Computed values

formula  symmetry  case  experimental value  method  computed E$_{gap}$ [eV]
cubic Cs$_{2}$LiScCl$_{6}$  Fm$\bar{3}$m, No. 225  pressure: 1 GPa  -  HSE06  5.4
hexagonal MgCuP  P6$_{3}$mc, No. 186  -  -  OFR2  0.6
trigonal RuCu$_{2}$Al$_{3}$  P$\bar{3}$m1, No. 164  -  -  BLYP  0.0
InGaNBi  Pmn21  -  -  HISS  0.0
SrMgSeTe  R3m  -  -  HSE06  2.6
orthorhombic Rb$_{2}$K$_{2}$Au$_{4}$Se$_{3}$S  Imm2, No. 44  -  -  HSE06  2.7
trigonal AgAlS$_{2}$  P3m1, No. 156  +1.5% equibiaxial strain in (11$\bar{2}$0), other strain components zero  unstrained AgAlS2 (I-42d): band gap 3.13 eV (single crystal, room-temperature gap)  HSE06  2.9
In2SbGaAlAs5  Cm  +1.5% uniaxial strain along [001]  -  r²SCAN  0.4
monoclinic Cu$_{2}$HfSe$_{3}$  P2$_{1}$/m, No. 11  fixed Cu$_{2}$HfS$_{3}$ cell  -  PBEsol  0.0
rhombohedral ordered Cd$_{0.75}$Hg$_{0.25}$Te  R3m, No. 160  uniaxial [1$\bar{1}$00] strain of +1.5%  Cd0.75Hg0.25Te (alloy, F-43m): optical gap 1.15 eV (film, electrodeposited as x = 0.72, annealed at 300 C with Hg loss, optical absorption)  evGW0@r2SCAN  0.9
TaTiN2  P31m  -  -  LDA (VWN)  0.0
rhombohedral Ga$_{3}$AlP$_{3}$N  R3m, No. 160  -  -  HSE06  0.8
Cs3Au2Br  Immm  at 2 GPa  -  HSE06  3.0
trigonal RbCsPtC$_{2}$  P3m1, No. 156  -  -  HSE06  1.9
orthorhombic Si$_{2}$N$_{2}$O  Cmc2$_{1}$, No. 36  uniaxial [001] strain of -1%  -  HSE06  6.6
cubic MgHfIrZn  F$\bar{4}$3m, No. 216  fixed MgTiIrZn cell  -  HSE06  0.0
triclinic TaP$_{2}$  P$\bar{1}$, No. 2  -  -  LDA  0.0
zinc-blende BP  -  +4.5% [110]/[001] shear strain  unstrained BP (zinc blende, F-43m): band gap 2.0 eV  HSE06  1.6
tetragonal CaAlSi  I4$_{1}$md, No. 109  -  CaAlSi (P-6m2): band gap 0 eV (a metal, no gap)  r2SCAN+SOC  0.0
orthorhombic N  Immm, No. 71  pressure: 4.5 GPa  N2 (Pa-3): optical gap 8.5 eV (film, 6 K, VUV absorption)  PBE0  9.1
tetragonal MgAg$_{2}$HfTe$_{4}$  I$\bar{4}$2m, No. 121  -  -  LDA  1.0
trigonal TaCo$_{2}$P$_{2}$  P$\bar{3}$m1, No. 164  -  -  r2SCAN+rVV10  0.0
CdGa4P4Se  R3m  +0.5% uniaxial strain along [0001]  -  HSE06  2.1
tetragonal Cu$_{2}$GaSbSe$_{4}$  I$\bar{4}$2m, No. 121  -  -  HSE06  0.4